First-principles data

crystal & space group & system & functional & net magnetization [Bohr magnetons per atom] & observed \\
\hline
UBiTe & P4/nmm, #129 & biaxial ε$_{∥}$ = +1%, (001) plane & hybrid DFT (HSE06) & 0.9 & unstrained UBiTe (P4/nmm): saturation moment per atom = 0.7333 μB (single crystal, along c, 2 K, VSM magnetisation against field) \\
Pt3Fe3Cu2 & Cmmm & - & DFT-PBEsol & 1.3 & - \\
Mn5Co6Ge & Immm & -2% uniaxial strain along [001] & DFT (r2SCAN) & 1.8 & - \\
LaTiAl2O6 & P4/mmm & - & SCAN & 0.1 & - \\
Mn$_{4}$Co$_{8}$SnPb$_{3}$ & Pm-3m, #221 & +1.6% strain applied along the [001] axis & SCAN+rVV10 & 1.4 & - \\
Ir$_{4}$Co$_{5}$Ni & P-6m2, #187 & - & LDA (VWN) & 0.9 & - \\
MgNi$_{2}$O$_{5}$ & Cmcm, #63 & AFM, alternating (110) planes & hybrid DFT (HSE06) & 0.0 & - \\
UMn4Al8 & I4/mmm & - & DFT (LDA) & 0.1 & - \\